Computed values

Within r2SCAN+D4, rhombohedral GeBi$_4$Br$_2$ [R$\bar{3}$m, rhombohedral] is found to have a bulk modulus B of 27 GPa.
Within r²SCAN, hexagonal LaRu$_3$B$_2$ [P6/mmm, hexagonal] is found to have a bulk modulus B of 222 GPa.
ramsdellite-type titanium(IV) oxide was studied in r2SCAN+U, where its bulk modulus B equals 91 GPa. Experiment gives TiO2 (Pnma) a bulk modulus of 309 GPa (quasi-hydrostatic compression in a laser-heated diamond anvil cell).
orthorhombic Cs$_2$Mg$_2$(NH$_2$)Br$_5$ [Amm2, orthorhombic] was studied in r2SCAN+rVV10, where its bulk modulus B equals 18 GPa.